First-principles data

We ran DFT (PBEsol) on Zr2TiPd2Si3 (space group Cmc21) (on the lattice of Zr2TiCo2Si3) and found that its theoretical bandgap is 0.00 eV. When Rh₄TiHf₃As₄ (space group Pm, monoclinic) is calculated with PET-OMat-S (machine-learned potential), the average volume per atom is 16.1 Å³/atom. We ran r2SCAN+D3(BJ) on theta-CuAl₂ (space group I4/mcm, tetragonal) (ε_biax = +2.4% in the (100) plane) and found that its average volume per atom is 14.5 Å³/atom. As measured, unstrained CuAl2 (I4/mcm) has a volume of 14.96 Å³/atom (diffraction). When Sc2STe2 (space group R-3m) (+1.6% biaxial strain in the (0001) plane) is calculated with HSE06 hybrid DFT, the theoretical bandgap is 0.73 eV.